Simulation summary

Within DFT (LDA), fluorite-type nickel disilicide ((001) plane strained biaxially by +1.2%) (remark: without LO-TO splitting) is found to have a top zone-centre optical mode of 351 cm^-1.
Ba3NiSi2O8 (C2/c) was studied in PBE+U, where its enthalpy of formation equals -3.07 eV/atom.
Within r²SCAN+rVV10, trigonal YGaInN3 (P3m1, No. 156) is found to have an enthalpy of formation of -0.68 eV/atom.
trigonal KMgYH6 (P3m1, No. 156) was studied in DFT (LDA), where its calculated band gap Eg equals 1.60 eV.
Within PBE0@PBE, cubic barium fluoride is found to have a calculated band gap Eg of 9.43 eV. Experiment gives it a band gap of 10.6 eV (probably a direct gap, at 298 K, by two-photon absorption).
Within PET-OMat-S+D3(BJ) (machine-learned potential), a 2D sheet of CaH4ZnO4 (both in-plane lattice constants changed by -0.5%) is found to have a total energy per atom referenced to zero strain of 0.230 meV per atom and an avg. in-plane σ2D (tension > 0) of -0.364 N/m.
monoclinic AuAlSSe (Cc, No. 9) was studied in revPBE (remark: doubtful: it includes the strain energy of another functional's geometry), where its enthalpy of formation equals -0.58 eV/atom.
Within Stillinger-Weber (force field), wurtzite CdS (P63mc) is found to have a cell volume per atom of 24.8 Å³ per atom. In experiments on it, the volume is 25.12 Å³/atom (diffraction).
Within hybrid DFT (HSE06), a 2D sheet of tungsten disulfide (both in-plane lattice constants changed by -0.75%) is found to have an ionisation energy of 6.06 eV.
monoclinic NaLiY2Se4 (Cm, No. 8) (at the lattice parameters of NaLiY2S4) was studied in DFT (PBEsol), where its calculated direct gap Eg,dir equals 1.069 eV.
Within DFT (r2SCAN), tetragonal LuBa2Cu3O6 (P4/mmm, No. 123) (under uniaxial strain of +0.8% in the [001] direction) is found to have a total energy per atom referenced to zero strain of 0.193 meV per atom and a longitudinal stress in uniaxial tension (+) or compression (−) of 0.824 GPa.
A 2D sheet of tin monoxide was studied in DFT (PBEsol), where its electron effective mass m* equals 0.92 m_e.
Within PET-OMat-S (machine-learned potential), rhombohedral RbNbN2 (R-3m, No. 166) is found to have an enthalpy of formation of -0.56 eV/atom.
Within PET-OMat-S (machine-learned potential), SrPbH4 (P-6m2) (remark: without LO-TO splitting) is found to have a top zone-centre optical mode of 1086 cm^-1.
Within DFT (PBEsol), Sc4MgZnS8 (F-43m) is found to have a cell volume per atom of 20.6 Å³ per atom.
A 2D sheet of ordered WS1.5Se0.5 was studied in DFT (r2SCAN), where its mean distance to the closest neighbouring atom equals 2.428 Å, its thickness between the outermost atoms equals 3.273 Å, its cell length a equals 3.215 Å, its unit-cell edge length b equals 5.564 Å and its average distance from the W site to its 6 nearest neighbors equals 2.442 Å.
tetragonal Li2ZnCdP2 (P-4m2, No. 115) was studied in DFT (PBE), where its lowest zone-center optical phonon frequency (negative if imaginary) equals 86.72 cm^-1.
As2Se3 (C2/m) (+2% uniaxial strain along [001]) was studied in PBE+D3(BJ), where its electron effective mass m* equals 0.21 m_e. As measured, unstrained As2Se3 (phase not stated) has an electron mass of 0.36 m_e.
trigonal V3Ti3Al2C4 (P3m1, No. 156) (applied [0001]–[1-100] shear of +0.75%) was studied in TPSS, where its DOS within ~0.4 eV of EF equals 0.437 states/eV per atom.
2H-WSe2 (P63/mmc) (-1.5% uniaxial strain along [0001]) was studied in PBE+D3(BJ), where its ε(0) equals 13.7. Experimentally, unstrained WSe2 (P63/mmc) has a static permittivity of 9 (along c).
HgZnSe2 (P3m1) was studied in DFT (r2SCAN), where its cell volume per atom equals 26.0 Å³ per atom.
trigonal HfMoCN (P3m1, No. 156) was studied in WC, where its DOS within ~0.2 eV of EF equals 0.369 states/eV per atom and its average Fermi velocity equals 3.825 10⁵ m/s.
Within RPBE, orthorhombic GeSi2O6 (C222, No. 21) ((001) plane strained biaxially by -1.5%) is found to have a calculated band gap Eg of 4.83 eV.
Within DFT (PBE), HfTi3O8 (Cm) is found to have a calculated direct gap Eg,dir of 3.039 eV.
Within DFT (PBE), tetragonal Cd2ZnSe3 (I-4m2, No. 119) is found to have a compression modulus of 49 GPa.
Within PET-OMat-S (machine-learned potential), orthorhombic NbWCN (Pmm2, No. 25) ((010) plane strained biaxially by -1.5%) (remark: without LO-TO splitting) is found to have a top zone-centre optical mode of 688 cm^-1.
trigonal NbSi7C8 (P3m1, No. 156) ((0001) plane strained biaxially by -1.5%) was studied in PET-MAD-S 1.6 (machine-learned potential), where its total energy per atom referenced to zero strain equals 7.787 meV per atom and its mean biaxial stress (tension positive) equals -7.830 GPa.
hexagonal indium phosphide (P63/mmc, No. 194) was studied in PET-OMAD-S (machine-learned potential), where its θD^el equals 241.1 K. As measured, InP (zincblende, F-43m) has a Debye temperature of 321 K (0 K).
Within PBE+D3(BJ), trigonal Sn2SSe2Te (P3m1, No. 156) is found to have a DOS within ~0.2 eV of EF of 0.474 states/eV per atom.
trigonal ordered SnS1.5Se0.5 (P3m1, No. 156) was studied in PBE+D3(BJ), where its cell length a equals 3.713 Å, its c lattice constant equals 23.48 Å, its density equals 4.888 g cm⁻³, its mean distance to the closest neighbouring atom equals 2.614 Å, its minimum first-shell distance around Se equals 2.692 Å and its first-shell Se bond distance (max.) equals 2.694 Å.
Within DFT (PBEsol), β-silver bismuth selenide (under uniaxial strain of +1.2% in the [11-20] direction) is found to have a total energy per atom referenced to zero strain of 0.643 meV per atom and a longitudinal stress in uniaxial tension (+) or compression (−) of 0.727 GPa.
monoclinic antimony trisulfide (C2/m, No. 12) was studied in PBE+D3(BJ), where its calculated band gap Eg equals 0.78 eV. Experiment gives Sb2S3 (orthorhombic, Pnma) a band gap of 1.7 eV (300 K).